DFT results

Crystal, Space group, System, experimental value, Method, Remark, Result
Li2MnTeO6, C2, "(100) surface, 9.5 Å film", -, hybrid DFT (HSE06), -, ionization potential 8.04 eV
Ni₃CrTe₄, P4̄3m, "neutral B interstitial defect (Bᵢ), supercell of 32 atoms", -, DFT-PBEsol, -, mean density of states in a window of roughly ±0.4 eV centred on E_F 0.693 states/eV per atom; DOS spin polarization near E_F -1.97 %; total spin moment m_s of the cell 0.766 μ_B; highest spin magnetic moment among all atomic sites 0.794 μ_B
PdBaP, P6̄m2, "neutral Ba-on-Pd antisite (BaPd), relative to the pure elements, supercell of 24 atoms", -, DFT (r2SCAN), -, formation enthalpy 2.03 eV
cobaltic chloride, R3̄, "two-dimensional structure, number of layers: 1", -, DFT (r2SCAN), -, ionization potential 7.17 eV
In₂ZnLa₃, P4/mmm, -, -, r2SCAN+SOC, doubtful: it includes the strain energy of another functional's geometry, enthalpy of formation -0.54 eV per atom
ordered WGe₀.₅Si₁.₅, P2₁/m, "(0 1 0) slab, 9.1 Å thick film", -, v2-sregTM, doubtful, mean density of states in a window of roughly ±0.2 eV centred on E_F 0.535 states/eV per atom
La₂STe₂, Cmc2₁, "(1 0 0) slab, 9.0 Å thick film", -, DFT-PBEsol, -, ionization potential 4.36 eV
ordered Mg₀.₈Zn₀.₂Ag, P4/mmm, "(1 1 0) slab, 9.2 Å thick film", -, r2SCAN+SOC, -, calculated band-gap energy 0.00 eV
MoVSi₂Ge₂, Aem2, -, -, BEEF-vdW, -, average volume per atom 14.1 Å3/atom
ordered Cd₀.₇₅Zn₀.₂₅O, Cmmm, "neutral O vacancy (VO) (next to 5 Cd and 1 Zn), supercell of 32 atoms", "undoped Cd0.75Zn0.25O (alloy, Fm-3m): optical gap = 2.8 eV", hybrid DFT (HSE06), -, calculated largest E_g near the Fermi energy 0.574 eV; calculated HOMO-LUMO gap 0.574 eV
CuPtF6, P-1, "Cr substituting for Pt, 1 in 6", -, DFT-PBEsol, "doubtful: the moment doesn't fit the electron count, so bands are partly filled on this k-mesh", total spin moment m_s of the cell 7.876 μ_B; highest spin magnetic moment among all atomic sites 1.645 μ_B
Nb2Ru3Al, P4/mmm, "(110) surface, 6.6 Å film", -, DFT-PBEsol, -, E_surf 2.37 J m⁻²
MoP, P3m1, "Gd substituting for Mo, 1 in 18", -, hybrid DFT (HSE06), -, energy of substitution 1.18 eV
TiBi2, -, "(101) film, about 9 Å thick, with As for the outermost Bi", -, mBEEF, -, WF 4.26 eV
AlGa₂InS₆, C2/c, -, -, DFT-PBEsol, -, enthalpy of formation -0.75 eV per atom
AlB2-type zirconium boride, -, "Sb on the Zr site (SbZr), 1 of 8 replaced", -, DFT (r2SCAN), -, mean density of states in a window of roughly ±0.4 eV centred on E_F 0.161 states/eV per atom